First-principles data

TaSbO4 (Cc)
functional: r2SCAN meta-GGA
average volume per atom: 13.7 A^3/atom
measured: TaSbO4 (Pnna): volume = 13.37 Å³/atom (diffraction)

Mg2Zr (I4/mmm)
functional: r2SCAN meta-GGA
average volume per atom: 22.3 A^3/atom